Computed values

compound & symmetry & case & theory & remark & result & measured \\
\hline
ordered Sn₀.₂₅Ge₀.₇₅ & P6̄m2 & - & DFT (PBEsol) & - & formation energy 0.0 eV/atom & - \\
BaHfAsBi & R3m & same cell size and shape as BaHfSbBi & SCAN & - & density of states within about 0.2 eV of the Fermi level 0.224 states/eV per atom; mean Fermi velocity 5.062 10⁵ m/s & - \\
Rb3SbSe4 & I-42m & - & PET-OMat-S (machine-learned potential) & - & formation energy -0.8 eV/atom & - \\
Hg₂PI & R3m & uniaxial strain ε = -1.2% along [112̄0] & PBE+D3(BJ) & - & volume 32 Å³/atom & - \\
tetragonal PtS & - & (100) plane strained biaxially by +1.5% & MACE-MPA-0 (machine-learned potential) & - & volume 19 Å³/atom & unstrained PtS (P42/mmc): volume = 18.36 Å³/atom (diffraction) \\
LuSiGeNbO₈ & I4̄m2 & - & MACE-MPA-0 (machine-learned potential) & - & volume 12 Å³/atom & - \\
NiRuLa₂O₆ & P4/mmm & - & DFT (PBEsol) & - & density of states within about 0.2 eV of the Fermi level 0.509 states/eV per atom; spin polarisation near the Fermi level 4.54 % & - \\
AlIn2Ga3N6 & Cm & +0.5% uniaxial strain along [100] & GLLB-SC & - & mean electron effective mass 0.16 m_e & - \\
La3Ti2ScO9 & P4/mmm & - & DFT (r2SCAN) & doubtful: it includes the strain energy of another functional's geometry & formation energy -3.5 eV/atom & - \\
MoWTaN₃ & R3 & - & DFT (r2SCAN) & doubtful: it includes the strain energy of another functional's geometry & formation energy -0.7 eV/atom & - \\
Co₃RhSi₄ & R3 & - & GFN1-xTB (tight binding) & - & shear modulus (Hill average) 65.33 GPa; Young's modulus (Hill average) 174.6 GPa; elastic constant C11 264.9 GPa; elastic constant C12 135.0 GPa; elastic constant C13 138.4 GPa; elastic constant C33 245.2 GPa & - \\
PtLi₂ & P6₃/mmc & - & DFT (r2SCAN) & - & density of states within about 0.2 eV of the Fermi level 0.117 states/eV per atom & - \\